Computed values

Mn2S3 (R-3c) by r2SCAN → largest atomic magnetic moment 3.83 Bohr magnetons, spontaneous magnetization 1.03 T, magnitude of the spin polarization at the Fermi level 100 %, energy change from FM to the most stable non-FM ordering 21 meV per magnetic atom
CaEu2UN4 (I4/mmm) by r2SCAN → largest atomic magnetic moment 6.39 Bohr magnetons, spontaneous magnetization 1.30 T, magnitude of the spin polarization at the Fermi level 100 %, energy change from FM to the most stable non-FM ordering 17 meV per magnetic atom
BaEu2SiO5 (I4/mcm) by PBE → largest atomic magnetic moment 6.69 Bohr magnetons, spontaneous magnetization 1.21 T, energy change from FM to the most stable non-FM ordering 2 meV per magnetic atom
orthorhombic Fe2P by PBE → largest atomic magnetic moment 1.56 Bohr magnetons, spontaneous magnetization 0.60 T, magnitude of the spin polarization at the Fermi level 6 %, energy change from FM to the most stable non-FM ordering 82 meV per magnetic atom; vs measured: Fe2P (P-62m): ordered moment = 2.2 μB (for Fe, the largest, at the site with five P neighbours, by neutron diffraction), net moment = 0.98 μB/atom (by magnetisation measurements, on a single crystal)
GdMn2H6 (F-43m) by r2SCAN → largest atomic magnetic moment 6.89 Bohr magnetons, spontaneous magnetization 0.00 T, energy change from FM to the most stable non-FM ordering -17 meV per magnetic atom
GdBiI5Br (P-1) by r2SCAN+rVV10 (remark: the magnetic order is undecided) → largest atomic magnetic moment 6.98 Bohr magnetons, spontaneous magnetization 0.24 T, energy change from FM to the most stable non-FM ordering 0.0 meV per magnetic atom
GdPtAl (Pnma) by r2SCAN → largest atomic magnetic moment 7.10 Bohr magnetons, spontaneous magnetization 0.00 T, magnitude of the spin polarization at the Fermi level 0.0 %, energy change from FM to the most stable non-FM ordering -7 meV per magnetic atom
α-MnMoO4 (C2/m) by r2SCAN+U → largest atomic magnetic moment 4.16 Bohr magnetons, spontaneous magnetization 0.00 T, energy change from FM to the most stable non-FM ordering -4 meV per magnetic atom
LiCr2F6 (P-31c) by PBE → largest atomic magnetic moment 2.96 Bohr magnetons, spontaneous magnetization 0.80 T, magnitude of the spin polarization at the Fermi level 100 %, energy change from FM to the most stable non-FM ordering 21 meV per magnetic atom
ZrVF6 (R-3) by r2SCAN+U → largest atomic magnetic moment 2.26 Bohr magnetons, spontaneous magnetization 0.00 T, energy change from FM to the most stable non-FM ordering -3 meV per magnetic atom
MnNbO4 (Pc) by r2SCAN+U → largest atomic magnetic moment 3.32 Bohr magnetons, spontaneous magnetization 0.00 T, energy change from FM to the most stable non-FM ordering -6.4 meV per magnetic atom
AgFe3Se5 (Pc) by r2SCAN → largest atomic magnetic moment 3.32 Bohr magnetons, spontaneous magnetization 0.00 T, energy change from FM to the most stable non-FM ordering -401 meV per magnetic atom
CaMn2N2 (P-4m2) by r2SCAN → largest atomic magnetic moment 3.37 Bohr magnetons, spontaneous magnetization 0.00 T
UNi3B2 (P6/mmm) by r2SCAN (remark: the magnetic order is undecided) → largest atomic magnetic moment 2.14 Bohr magnetons, spontaneous magnetization 0.53 T, magnitude of the spin polarization at the Fermi level 25 %, energy change from FM to the most stable non-FM ordering 21 meV per magnetic atom
Fe3ZnGe2 (P6/mmm) by r2SCAN → largest atomic magnetic moment 2.31 Bohr magnetons, spontaneous magnetization 0.00 T, magnitude of the spin polarization at the Fermi level 0.0 %, energy change from FM to the most stable non-FM ordering -24.2 meV per magnetic atom
CoWF6 (R-3) by r2SCAN+U → largest atomic magnetic moment 2.64 Bohr magnetons, spontaneous magnetization 0.11 T, energy change from FM to the most stable non-FM ordering -29 meV per magnetic atom
CoVO3F (Pc) by r2SCAN+U → largest atomic magnetic moment 2.57 Bohr magnetons, spontaneous magnetization 0.00 T, energy change from FM to the most stable non-FM ordering -6 meV per magnetic atom
RbMoBr4 (P4/mmm) by r2SCAN+U+rVV10 → largest atomic magnetic moment 2.27 Bohr magnetons, spontaneous magnetization 0.00 T, energy change from FM to the most stable non-FM ordering -66 meV per magnetic atom
Sr2La2Fe4O11 (Amm2) by r2SCAN → largest atomic magnetic moment 3.71 Bohr magnetons, spontaneous magnetization 0.00 T, energy change from FM to the most stable non-FM ordering -364 meV per magnetic atom
CsReF6 (P-1) by r2SCAN → largest atomic magnetic moment 0.91 Bohr magnetons, spontaneous magnetization 0.16 T, energy change from FM to the most stable non-FM ordering 1 meV per magnetic atom
TiWBr6 (P42/m) by r2SCAN+U+rVV10 (remark: the magnetic order is undecided) → largest atomic magnetic moment 2.03 Bohr magnetons, spontaneous magnetization 0.00 T
CuNiCr4S8 (F-43m) by r2SCAN → largest atomic magnetic moment 2.67 Bohr magnetons, spontaneous magnetization 0.44 T, magnitude of the spin polarization at the Fermi level 60 %
Sr3MnNb2O9 (P321) by r2SCAN+U → largest atomic magnetic moment 4.16 Bohr magnetons, spontaneous magnetization 0.00 T, energy change from FM to the most stable non-FM ordering -4 meV per magnetic atom
K3NbH6 (P21/c) by r2SCAN → largest atomic magnetic moment 0.71 Bohr magnetons, spontaneous magnetization 0.00 T, energy change from FM to the most stable non-FM ordering -2 meV per magnetic atom
MnPdGa (P63/mmc) by r2SCAN → largest atomic magnetic moment 4.13 Bohr magnetons, spontaneous magnetization 1.05 T, magnitude of the spin polarization at the Fermi level 5 %, energy change from FM to the most stable non-FM ordering 50 meV per magnetic atom
AgNi2Cl7 (P-3) by r2SCAN → largest atomic magnetic moment 1.58 Bohr magnetons, spontaneous magnetization 0.10 T, energy change from FM to the most stable non-FM ordering -7 meV per magnetic atom
MnVO(PO4) (C2/c) by r2SCAN+U (remark: the magnetic order is undecided) → largest atomic magnetic moment 4.05 Bohr magnetons, spontaneous magnetization 0.92 T, energy change from FM to the most stable non-FM ordering 0.6 meV per magnetic atom
Sc2ZnAl3 (P63/mmc) by r2SCAN → largest atomic magnetic moment 0.18 Bohr magnetons, spontaneous magnetization 0.07 T, magnitude of the spin polarization at the Fermi level 12 %, energy change from FM to the most stable non-FM ordering 2 meV per magnetic atom
FeOBr (Pca21) by r2SCAN+U+rVV10 → largest atomic magnetic moment 3.71 Bohr magnetons, spontaneous magnetization 0.00 T, energy change from FM to the most stable non-FM ordering -197 meV per magnetic atom
ZnCoS2 (I-42d) by r2SCAN → largest atomic magnetic moment 2.26 Bohr magnetons, spontaneous magnetization 0.00 T, energy change from FM to the most stable non-FM ordering -113 meV per magnetic atom
PdRu(SO4)3 (P-1) by r2SCAN → largest atomic magnetic moment 1.38 Bohr magnetons, spontaneous magnetization 0.00 T, energy change from FM to the most stable non-FM ordering -13 meV per magnetic atom
K2BiBr6 (P21/c) by r2SCAN+rVV10 → largest atomic magnetic moment 0.09 Bohr magnetons, spontaneous magnetization 0.00 T